barium indate (P4/mmm) by DFT-PBEsol (remark: doubtful: the gap is so narrow that the bands may be inverted) => average electron effective mass 0.17 m_e
cubic lithium antimonide by DFT-r2SCAN => average volume per atom 17.4 Å3/atom [lab value: volume 17.64 Å³/atom (diffraction)]
MgHg3S2Se2 (R3m) by DFT-PBEsol (remark: without LO-TO splitting) => top zone-centre optical mode 240 cm^-1
ZrIrCoAl (F-43m) by vdW-DF2 => E_form -0.78 eV atom⁻¹
SrPt2Zn3 (P6/mmm), +2.25% shear deformation between [11-20] and [1-100] by DFT-r2SCAN => average nearest-neighbour interatomic distance 2.696 Å, shortest bond length from Zn to its first coordination sphere 2.594 Å, longest Zn–neighbour distance in the first coordination sphere 2.814 Å
In2Ga4PAs5 (Pmm2) by evGW0@PBEsol => calculated band gap 0.95 eV
PbAg2Se2 (P-3m1) by PET-OMAD-S (machine-learned potential) => C44 23.79 GPa, Poisson's ratio (Voigt–Reuss–Hill average) 0.368, longitudinal wave velocity of the polycrystalline aggregate 3.143 km/s, isotropic aggregate VS 1.435 km/s, elastic Debye temperature θD 167.9 K
Ag2CdSiSSe3 (Cm) by DFT-r2SCAN => lattice constant a 8.094 Å, lattice parameter b 8.194 Å, c 7.188 Å, density 5.239 g/cc, average nearest-neighbour interatomic distance 2.350 Å, angle between the a and c axes of the conventional cell 123.7 degrees
SrMgO2 (P4/nmm) by MACE-MPA-0 (machine-learned potential) => E_form -2.75 eV atom⁻¹
Ta2IrCo5 (Amm2) by rev-vdW-DF2 => average volume per atom 12.4 Å3/atom
MgLaAuGe2 (I-4m2) by DFT-PBEsol => E_form -0.67 eV atom⁻¹
CsAuZnSe2 (Cmme) by r2SCAN+D4 (remark: doubtful: it includes the strain energy of another functional's geometry) => E_form -0.86 eV atom⁻¹